Q: What does PET-OMat-S+D3(BJ) (machine-learned potential) give for C₆H₈O₂ [No. 15] (8 GPa)?
A: The lowest optical phonon at the zone centre (negative if imaginary) is 64.32 cm⁻¹.

Q: What does DFT (PBEsol) give for UIr₃B₂ [No. 191]?
A: The theoretical band gap is 0.00 eV.
In experiments on UIr3B2 (phase not stated), the band gap is 0 eV (a metal, no gap).

Q: What does r2SCAN+D4 give for ZnAs₂Te [No. 160] (remark: doubtful)?
A: The mean electron mass is 0.22 electron masses.

Task: estimate the GAM result for MgPb₅Se₂Te₄ [No. 156].
Answer: theoretical smallest direct gap 1.023 eV

Task: estimate the HSE06+D3 result for C7H6N2 [P21] (at 1.5 GPa).
Answer: theoretical smallest direct gap 4.450 eV

Q: What does DFT (PBEsol) give for Ba2ZrPbO6 [P4/mmm] (remark: without LO-TO splitting)?
A: The top optical phonon is 694 cm⁻¹.

Q: What does optPBE-vdW give for VAu [No. 123] (remark: not the ground state; doubtful)?
A: The elastic Debye temperature is 272.2 K.

Task: estimate the DFT-LDA result for ZrVW [Imma].
Answer: density of states within about 0.2 eV of the Fermi level 1.209 states/eV per atom

Q: What does optPBE-vdW give for BaCa₂Cu₂Si₂ [No. 166] (cell parameters taken from BaCa₂Cu₂Ga₂)?
A: The density of states within about 0.2 eV of the Fermi level is 0.429 states/eV per atom.

Q: What does PET-OMAD-S (machine-learned potential) give for Pb₇Si₂C₃ [No. 156]?
A: The volume is 22.6 Å³ per atom.

Q: What does DFT (PBEsol) give for Ca₂ZnSb₂ [No. 12]?
A: The energy of formation is -0.72 eV per atom.

Q: What does DFT (PBEsol) give for ScPd2Sb [Fm-3m]?
A: The volume is 17.3 Å³ per atom.

Q: What does GFN1-xTB (tight binding) give for 1T-NbSe₂?
A: The volume is 17.3 Å³ per atom.
When NbSe2 (P-6m2) is measured, the volume is 21.56 Å³/atom (diffraction).

Q: What does PET-OMAD-S (machine-learned potential) give for Ga₂In₂P₃As [No. 35] (P1 site ordering)?
A: The energy relative to the Cmm2 order is -0.243 meV/atom.

Q: What does EAM (force field) give for Ag4Au5Pd [P2/m]?
A: The bulk modulus is 144 GPa.

Q: What does PET-OMAD-S (machine-learned potential) give for SrLaCu₂Sn₁₂ [No. 139]?
A: The volume is 26.9 Å³ per atom.

Q: What does r2SCAN meta-GGA give for Fe2PtNiN [P4/mmm] (at 5 GPa)?
A: The volume is 11.0 Å³ per atom.

Task: estimate the DFT (PBEsol) result for K₃BAs₂ [No. 15].
Answer: hole mass (harmonic mean over directions) 0.948 m_e

Q: What does DFT (PBEsol) give for CuAg₂NbS₃Te [No. 9]?
A: The energy of formation is -0.46 eV per atom.

Task: estimate the SevenNet-l3i5 (machine-learned potential) result for CuNiCo2O4 [P2/m] (remark: without LO-TO splitting).
Answer: top optical phonon 627 cm⁻¹

Task: estimate the MS2 result for TlYbS₂ [No. 194].
Answer: mean electron mass 0.39 electron masses

Q: What does HSE06+D3 give for C₆H₁₂Se₂ [No. 2] (1.5 GPa)?
A: The mean electron mass is 2.13 electron masses.

Task: estimate the HSE12 result for Sr₂CuZn₂Sb₃ [No. 194] (1 GPa).
Answer: theoretical smallest direct gap 0.348 eV

Q: What does PBEsol+U give for ordered Mg₀.₂₅Zn₀.₇₅Se [No. 115]?
A: The theoretical band gap is 1.54 eV.